Q: What does PBEsol give for Hg2CdTe3 [P3m1, No. 156] (with the lattice vectors of Hg2ZnTe3)?
A: The incompressibility is 57 GPa.

Task: estimate the MACE-MPA-0 (machine-learned potential) result for wurtzite indium mononitride [P63mc, No. 186] (-2.4% (11-20) biaxial strain).
Answer: mean atomic volume 15.7 Å^3/atom
In the lab, unstrained InN (P63mc) shows a volume of 15.39 Å³/atom (diffraction).

Task: estimate the AM05 result for wurtzite MnO [P63mc] (spins ferromagnetic) (remark: doubtful: it includes the strain energy of another functional's geometry).
Answer: formation enthalpy -1.03 eV atom⁻¹
Experiment gives MnO (manganosite, Fm-3m) a formation enthalpy of -385.22 kJ/mol (298 K, calorimetry).

Task: estimate the revTPSS result for δ′-NbN [P63/mmc].
Answer: density of electronic states g(E) within roughly 0.2 eV on either side of the Fermi level 0.203 states/eV per atom, mean Fermi speed 4.350 10⁵ m/s and energy relative to the rock-salt phase -178.1 meV atom⁻¹

Task: estimate the r2SCAN result for Nb2W3C2N3 [P-6m2] (-1% biaxial strain in the (0001) plane).
Answer: density of electronic states g(E) within roughly 0.2 eV on either side of the Fermi level 0.241 states/eV per atom, E(ε) − E(0) 5.689 meV atom⁻¹ and mean biaxial stress (tension positive) -8.227 GPa

Q: What does PBE give for HfZrTi2N4 [Pmmm, No. 47] (+0.8% (010) biaxial strain)?
A: The lattice constant a is 3.161 Å, the lattice constant b is 4.415 Å, the c-axis lattice parameter is 6.328 Å, the mass per unit volume is 7.926 g/cm^3, the average distance from each atom to its closest neighbor is 2.208 Å and the distance from nitrogen to the closest atom in its first coordination shell is 2.207 Å.

Task: estimate the PBEsol result for ZrHf2O6 [C222, No. 21].
Answer: formation enthalpy -3.25 eV atom⁻¹

Task: estimate the PBE+U result for SrZnOTe [Cmcm, No. 63].
Answer: computed smallest direct gap 0.685 eV

Task: estimate the LDA result for a 2D sheet of PbTiBr6 (uniaxial strain ε_xx = +1.6%, x ∥ shortest lattice vector).
Answer: ionization potential 6.79 eV

Task: estimate the LDA result for Ag2TaNbO6 [R-3].
Answer: computed smallest direct gap 1.502 eV

Task: estimate the PET-MAD-S 1.6 (machine-learned potential) result for Rh2ZnGe3 [Fmm2] (remark: without LO-TO splitting).
Answer: top zone-centre optical mode 277 cm⁻¹

Q: What does PBE give for beryllium silicon nitride (BeSiN2) [P-6m2, No. 187]?
A: The mean atomic volume is 9.7 Å^3/atom.
In experiments on BeSiN2 (Pna21), the volume is 8.36 Å³/atom (diffraction).

Q: What does PBE give for TiCuSn [P63mc, No. 186] (+4.5% shear deformation between [1-100] and [11-20])?
A: The density of electronic states g(E) within roughly 0.2 eV on either side of the Fermi level is 0.534 states/eV per atom.

Q: What does PBEsol give for InLiO [P4/mmm]?
A: The mean atomic volume is 13.4 Å^3/atom.

Task: estimate the PET-MAD-S 1.6 (machine-learned potential) result for half-Heusler TiPtGe [F-43m].
Answer: mean atomic volume 17.5 Å^3/atom

Q: What does PET-OMat-S (machine-learned potential) give for TaBGe2 [P3m1, No. 156] (remark: without LO-TO splitting)?
A: The top zone-centre optical mode is 496 cm⁻¹.

Q: What does GW (G0W0 from PBE) give for rock-salt caesium iodide (+2% (111) biaxial strain)?
A: The computed bandgap energy is 5.92 eV.
When unstrained CsI (Pm-3m) is measured, the band gap is 6.2 eV.

Q: What does PBE give for WMo3N4 [P-6m2, No. 187] (+3% [1-100] uniaxial strain)?
A: The density of electronic states g(E) within roughly 0.2 eV on either side of the Fermi level is 0.374 states/eV per atom.

Q: What does MACE-MPA-0 (machine-learned potential) give for TiTaCN [P4/mmm] (remark: without LO-TO splitting)?
A: The top zone-centre optical mode is 475 cm⁻¹.

Q: What does CHGNet 0.3.0 (machine-learned potential) give for TiZrO4 [R-3m, No. 166]?
A: The mean atomic volume is 10.4 Å^3/atom.

Q: What does r2SCAN give for Cu2InGaO4 [C2/m, No. 12] (+1% [001] uniaxial strain)?
A: The lattice constant a is 11.60 Å, the lattice constant b is 3.117 Å, the c-axis lattice parameter is 5.520 Å, the mass per unit volume is 6.323 g/cm^3, the average distance from each atom to its closest neighbor is 1.897 Å and the distance from gallium to the closest atom in its first coordination shell is 1.990 Å.

Task: estimate the LDA result for NiPt2 [Fm-3m, No. 225].
Answer: lattice constant a 5.624 Å, mass per unit volume 16.76 g/cm^3 and average distance from each atom to its closest neighbor 2.435 Å

Task: estimate the PBEsol result for Ni4GeSi3 [R3] (-2.4% biaxial strain in the (0001) plane).
Answer: density of electronic states g(E) within roughly 0.2 eV on either side of the Fermi level 0.387 states/eV per atom, E(ε) − E(0) 11.83 meV atom⁻¹ and mean biaxial stress (tension positive) -6.766 GPa

Task: estimate the LDA result for IrCu6Al [R-3m, No. 166].
Answer: mass per unit volume 10.60 g/cm^3, average distance from each atom to its closest neighbor 2.450 Å, lattice constant a 4.041 Å, c-axis lattice parameter 19.97 Å and average nearest-neighbor distance at the 14-coordinate Ir site 2.649 Å

Q: What does PBEsol give for Ir2NiSi6 [I4/mmm]?
A: The single-crystal elastic constant C33 is 234.7 GPa and the single-crystal elastic constant C44 is 63.41 GPa.

Task: estimate the PBE result for AgSb [P63/mmc].
Answer: density of electronic states g(E) within roughly 0.2 eV on either side of the Fermi level 0.427 states/eV per atom and mean Fermi speed 8.092 10⁵ m/s

Q: What does PET-OMAD-S (machine-learned potential) give for Ga7AlP3As5 [Pm] (+1% biaxial strain in the (001) plane)?
A: The mean atomic volume is 22.1 Å^3/atom.

Q: What does GLLB-SC give for orthorhombic germanium(II) sulfide (-2.4% (100) biaxial strain)?
A: The m_h* (harmonic average over directions) is 0.355 m₀.
Experimentally, unstrained GeS (orthorhombic layered, Pnma) has a hole mass of 1.59 m_e (along b, 77 K, ARPES).

Q: What does PBE give for CuGe3Se3Te [P4/mmm, No. 123]?
A: The density of electronic states g(E) within roughly 0.2 eV on either side of the Fermi level is 0.452 states/eV per atom.

Q: What does PET-OMAD-S (machine-learned potential) give for silver indium disulfide (AgInS2) [Fdd2, No. 43]?
A: The mean atomic volume is 23.9 Å^3/atom.
When AgInS2 (R-3m) is measured, the volume is 19.76 Å³/atom (diffraction).

Q: What does PBEsol give for barium sulphate (BaSO4) [F-43m, No. 216]?
A: The formation enthalpy is -2.21 eV atom⁻¹.
As measured, BaSO4 (Pnma) has a formation enthalpy of -1493 kJ/mol (298 K).

Task: estimate the r2SCAN result for Fe2Co2Ni [R3m].
Answer: computed bandgap energy 0.00 eV